GGA-PBEsol run on AlCu₄Ti₅ (P4/mmm) finished: calculated E_gap = 0.00 eV
r²SCAN run on Ru₂ScBP (Cmcm), in the unit cell of YRu₂BP finished: Debye temperature (elastic) = 397.2 K
PBEsol+DMFT run on Ga₄AuPdSc₂ (Amm2) finished: largest paramagnetic-state d-shell local moment at long times = 0.000 μB, largest instantaneous d-electron local moment = 0.768 μB, effective mass enhancement = 1.002
r²SCAN run on Hf3TiO8 (R-3m) finished: electron effective mass = 2.79 m0
rMS-RPBEl run on dizirconium silicide (I4/mcm), ε_[001] = +1.5%, uniaxial finished: V/N = 19.6 A^3/atom [measured: unstrained Zr2Si (I4/mcm): volume = 19.39 Å³/atom (diffraction)]
r²SCAN run on Zn₂Cd₃MgS₆ (Cm) finished: V/N = 22.9 A^3/atom
GGA-PBEsol run on MgBi2O6 (P-31m) finished: electron effective mass = 0.16 m0
MACE-MPA-0 (machine-learned potential) run on Sr₃Ga₃Ge₂NbO₁₄ (P321) finished: lowest q = 0 optical phonon frequency ν_opt (minus sign if imaginary) = 53.58 1/cm
HSE run on AlCd₂AgS₄ (I-42m) finished: c33 = 75.16 GPa, c44 = 28.43 GPa, ν (Hill average) = 0.353, longitudinal sound velocity vl (polycrystalline) = 4.544 km/s, vt (polycrystal) = 2.164 km/s, Debye temperature (elastic) = 253.3 K
HSE run on Ti₃Sr₂BaO₉ (P-3m1) finished: calculated lowest direct band-gap energy E_dir = 3.514 eV
r²SCAN run on AuAg₂ (P-3m1) finished: mass density = 13.14 g cm⁻³, average nearest-neighbor distance = 2.889 angstrom, cell parameter a = 2.913 angstrom, lattice parameter c = 7.097 angstrom, average Ag-site bond length (12 nearest neighbors) = 2.904 angstrom
HSE run on InGeTe₃ (P-31m), (0001) in-plane biaxial strain of +0.5% finished: calculated E_gap = 0.88 eV
PET-OMat-S (machine-learned potential) run on ZnCo₂Sc₂ (Immm) finished: bulk modulus B = 111 GPa
HSE run on Ni₂La₃S₆ (I4/mmm), under biaxial strain of +2.4% in the (001) plane, other dimensions fixed finished: calculated E_gap = 0.00 eV
GGA-PBEsol run on YAu4Li2 (I4/mmm) finished: optical reflectance for 589 nm light = 56.08 %, n at 589 nm = 2.445, k (589 nm) = 3.225, n at 193 nm = 0.936, k (193 nm) = 1.752
TASK run on SnGeCSi₅ (P222), ε_[001] = +1.5%, uniaxial finished: density of states within about 0.2 eV of the Fermi energy = 0.071 states/eV per atom
r2SCAN+SOC run on SnZrMoSe6 (P3m1) (remark: doubtful: it includes the strain energy of another functional's geometry) finished: enthalpy of formation = -0.75 eV/atom
rVV10 run on hafnium disulfide (R-3m), in the unit cell of MoS₂ finished: density of states within about 0.2 eV of the Fermi energy = 0.247 states/eV per atom, average Fermi velocity = 5.295 10⁵ m/s
GGA-PBEsol run on boron sulfide (P3₁21) finished: εs = 8.8
Stillinger-Weber (force field) run on Hg₃Cd₂Se₅ (I-4m2) finished: V/N = 28.0 A^3/atom
PET-MAD-S 1.6+D3(BJ) (machine-learned potential) run on In₄SeS₃ (Cm) finished: V/N = 27.2 A^3/atom
r²SCAN run on cubic double perovskite strontium aluminum tantalate, +2% axial strain along [110] at fixed cross-section finished: E_onset (α = 10 μm⁻¹) = 4.821 eV, optical reflectance for 589 nm light = 12.64 %, n at 589 nm = 2.104, k (589 nm) = 0.000, n at 193 nm = 1.641, k (193 nm) = 0.759
GGA-PBEsol run on Ca2LaAuSe4 (Cmmm) finished: V/N = 25.4 A^3/atom
GGA-PBEsol run on BiPt₈Sc₂ (P4/mmm) finished: enthalpy of formation = -0.79 eV/atom